UIrSi3 (I4mm): theory against experiment

Net moment. Calculations give 0.44 μB/atom with PBEsol+D3(BJ), 0.552 μB/atom with HSE12s, 0.486 μB/atom with HSE, 0.466 μB/atom with MS-PBEl, 0 μB/atom with r²SCAN, 0.44 μB/atom with GGA-PBEsol, 0.487 μB/atom with MS0, 0.404 μB/atom with LDA and 0 μB/atom with GGA-PBE. Experiment gives 0.132 μB (saturation moment per atom, single crystal, in a saturating field, along c, 2 K, magnetisation).

Band gap. Calculations give 0.00 eV with GGA-PBE, 0.00 eV with GGA-PBEsol, 0.00 eV with HSE, 0.00 eV with r²SCAN, 0.00 eV with HSE12s, 0.00 eV with MS-PBEl, 0.00 eV with LDA, 0.00 eV with MS0 and 0.00 eV with PBEsol+D3(BJ). Experiment gives 0 eV (a metal, no gap).

Lattice constant a. Calculations give 4.122 Å with GGA-PBEsol. In the lab it is 4.172 Å (tetragonal BaNiSn3-type, powder X-ray diffraction).

Lattice constant c. Calculations give 9.694 Å with GGA-PBEsol. Measurements give 9.96 Å (tetragonal BaNiSn3-type, powder X-ray diffraction).